DFT results

We ran GW (G₀W₀@PBE) on NaCl-type KH and found that its computed direct gap E_g,dir is 5.949 eV. We ran HSE06@PBE on ordered In0.5Al0.5P (space group P-4m2) (on the lattice of GaAlP2) and found that its computed direct gap E_g,dir is 2.449 eV. Experimentally, In0.5Al0.5P (alloy, F-43m) has a smallest direct gap of 2.69 eV (film, 5 K). When tetragonal SiS2 is calculated with HSE06@PBE, the computed direct gap E_g,dir is 4.087 eV. When zincblende CdTe (space group F-43m) (+1.5% biaxial strain in the (001) plane, other dimensions held) is calculated with B3PW91, the computed direct gap E_g,dir is 1.715 eV. As measured, unstrained CdTe (zinc blende, F-43m) has a band gap of 1.5 eV. We ran PBE0@PBE on inverse perovskite LiBaF3 (at 8 GPa) and found that its computed direct gap E_g,dir is 9.781 eV. In the lab, LiBaF3 (Pm-3m) at ambient pressure shows a band gap of 9.8 eV. We ran AM05 on KZnP (space group P-6m2) (on the lattice of KZnAs) and found that its computed direct gap E_g,dir is 0.704 eV. When ordered Ga0.5Al0.5Sb (space group P-4m2) is calculated with HSE06@PBE, the computed direct gap E_g,dir is 1.141 eV. When ScInAlN3 (space group P3m1) (+1% uniaxial strain along [0001]) is calculated with DFT-r2SCAN, the computed direct gap E_g,dir is 2.665 eV.